First-principles data

YScPd2Ga2 [P-3m1], (10-10) surface, 11.4 Å film / MS1 / electronic DOS in a window of about ±0.2 eV centered on the Fermi energy: 0.729 states/eV per atom
chalcopyrite cadmium tin arsenide [I-42d], W(Cd) center, substitution level 1/8 / DFT-LDA (remark: doubtful: it includes the strain energy of another functional's geometry) / ΔE_sub: 2.66 eV
alpha-zirconium monosilicide [Pnma] / r2SCAN meta-GGA / lattice parameter a: 7.004 Å / lattice parameter b: 3.796 Å / unit-cell parameter c: 5.313 Å / density: 5.609 g/cm3 / average distance from each atom to its closest neighbor: 2.601 Å / mean Zr–neighbor distance (7 nearest neighbors): 2.789 Å; vs measured: a = 6.993, b = 3.784, c = 5.3 Å (powder, Debye-Scherrer XRD, on the paper's own axes), density 5.56 g/cm³ (B27 orthorhombic)
cubic TiMo₂Mn [F-43m], neutral Ti(Mn) center, 32-atom host supercell, chemical potentials taken from the elemental phases / mBEEF / ΔE_f: -0.37 eV
indium vanadate-V, Ru(In) center, substitution level 1/8 / vdW-DF-cx / total spin moment per cell: 1 μ_B / largest single-site spin moment (m_max): 0.700 μ_B
α-RuP4 [P21/c] / GW (G0W0@r2SCAN) / theoretical E_gap: 1.05 eV; vs measured: band gap 0.38 eV (r, CdP4 type, powder, 300 to 500 K, thermal gap, twice the resistivity activation energy, resistivity vs temperature)
trigonal ordered Si₀.₅Sn₀.₅ [P3m1], neutral Va(Sn) center (site 4 of 4), supercell size: 32 atoms / DFT-LDA / theoretical energy gap between occupied and unoccupied states: 0.000 eV
RuCo3 [P-6m2], (11-20) surface, 5.1 Å film / HISS / theoretical E_gap: 0.00 eV